DFT results

## hexagonal close-packed Al, +0.8% [0001] uniaxial strain
r²SCAN results
density of states within about 0.2 eV of the Fermi level: 0.386 states/eV per atom
mean Fermi velocity: 15.38 10⁵ m/s
energy relative to the unstrained cell: 0.947 meV/atom
uniaxial stress, positive in tension: 1.676 GPa

## Hf2Zr2P (P-3m1)
PBEsol results
volume: 20.8 Å³/atom

## Cs2WO2S2 (C2/c), biaxially strained by -0.75% in the (001) plane
r²SCAN results
theoretical band gap: 3.04 eV

## K2NaCaF6 (Fm-3m), under 6 GPa pressure
r²SCAN results
volume: 14.9 Å³/atom

## Ti3Nb3Al2C4 (P-3m1)
PBEsol results
remark: without LO-TO splitting
top optical phonon: 661 cm-1

## K2TlAsI6 (R3)
SevenNet-l3i5 (machine-learned potential) results
remark: without LO-TO splitting
top optical phonon: 126 cm-1

## SrMgO2 (I41/amd)
rigid-ion Morse (force field) results
volume: 13.6 Å³/atom

## SnGe2SeTeS (Cm)
r²SCAN results
remark: doubtful: it relaxed to a cell whose proportions differ from the given one's by over 8%
volume: 26.4 Å³/atom

## Ba3AlO (Pm-3m), in the unit cell of Ca3AlO
vdW-DF-C09 results
density of states within about 0.2 eV of the Fermi level: 0.734 states/eV per atom

## HfCoCuAl (Pmm2)
PBEsol results
density: 9.633 g/cm³
mean distance to the nearest neighbour: 2.461 Å
lattice constant a: 2.804 Å
lattice constant b: 3.753 Å
lattice constant c: 5.373 Å
mean distance from the Hf site to its 12 nearest neighbours: 2.779 Å

## Al3P2As (I-4m2)
HSE06 results
theoretical band gap: 2.18 eV

## HfZr2Co3Zn3In3 (Imm2)
r²SCAN results
mean distance from Hf to its 8 nearest neighbours: 2.728 Å

## TaW2B6 (R-3m)
r²SCAN results
remark: doubtful: the cell and its end members may not have kept one structure
energy of mixing from TaB2 and WB2 in the P6/mmm structure: -17.79 meV/atom

## YLaO3 (R32)
PBEsol results
remark: without LO-TO splitting
top optical phonon: 541 cm-1

## BeZn5SSe5 (Pm), under 1.5 GPa pressure
r²SCAN results
remark: without LO-TO splitting
top optical phonon: 487 cm-1

## LuAu2In (Fm-3m)
r²SCAN results
phonon-limited resistivity at 300 K: 17.8 μΩ cm

## CdHg5S4Te2 (P3m1)
r²SCAN results
volume: 28.9 Å³/atom

## TeSe3O (P1), biaxially strained by +1% in the (010) plane
MACE-MPA-0 (machine-learned potential) results
remark: without LO-TO splitting
top optical phonon: 529 cm-1

## D022 NbAl3 (I4/mmm)
r²SCAN results
lattice constant a: 3.834 Å
lattice constant c: 8.577 Å
density: 4.579 g/cm³
mean distance to the nearest neighbour: 2.711 Å
shortest distance from Al to its first shell of neighbours: 2.711 Å
longest distance from Al to its first shell of neighbours: 2.876 Å
lab value: a = 3.845, c = 8.601 Å (diffraction); NbAl3 (tetragonal, I4/mmm): density 4.46 g/cm³ (theoretical density)

## HgCd5S3Se3 (P3m1)
PBEsol results
theoretical smallest direct gap: 0.245 eV

## LiTlZrF6 (P312), biaxially strained by -3% in the (0001) plane
BEEF-vdW results
volume: 17.9 Å³/atom

## BVO4 (I41/amd)
LDA results
remark: without LO-TO splitting
top optical phonon: 1047 cm-1

## Sc2InGaN4 (R-3m)
r²SCAN results
volume: 11.3 Å³/atom

## Sn3Te2I2 (C2/m)
SCAN+rVV10 results
mean electron mass: 0.22 m_e